B2 PdAl (Pm-3m), +1.6% biaxial strain in the (001) plane; LAK (remark: doubtful: the k-mesh, or the interpolation on it, may be too coarse); volume 14.9 Å³ per atom
ordered ScTe$_{0.5}$Se$_{0.5}$ (Cm, #8); PBEsol; volume 22.2 Å³ per atom
NbSe$_{2}$ (P4$_{2}$/mnm, #136); HISS; volume 22.9 Å³ per atom [lab value: NbSe2 (P-6m2): volume 21.56 Å³/atom (diffraction)]
K2SrCd2Te4 (C2/m), -2.4% biaxial strain in the (010) plane; PET-OMat-S (machine-learned potential); volume 36.4 Å³ per atom
Ti6MoCu (Pmmm); EAM (force field) (remark: doubtful: it relaxed to a cell whose proportions differ from the given one's by over 8%); volume 16.7 Å³ per atom
MgHgZn2Te4 (C2); PBEsol; volume 30.8 Å³ per atom
La2Ru3CoZn4 (P-4m2); PBEsol; volume 17.7 Å³ per atom
C7H7NO2S4 (P21/c); rVV10; volume 12.0 Å³ per atom [lab value: volume 11.97 Å³/atom (100 K, diffraction)]
C$_{6}$H$_{6}$GaIO$_{2}$ (P$\bar{1}$, #2); HSE06+D3; volume 12.9 Å³ per atom
Y$_{2}$CBrCl (Cm, #8), R3m order; PET-OMAD-S+D3(BJ) (machine-learned potential); volume 21.1 Å³ per atom
C$_{10}$H$_{5}$F$_{5}$Fe (P2$_{1}$/m, #11), at 2 GPa; rVV10; volume 9.4 Å³ per atom [lab value: C10H5F5Fe (P21/m) at ambient pressure: volume 10.81 Å³/atom (100 K, diffraction)]
TaWSSe$_{3}$ (P$\bar{3}$m1, #164), at 8 GPa; r2SCAN+D3(BJ); volume 18.4 Å³ per atom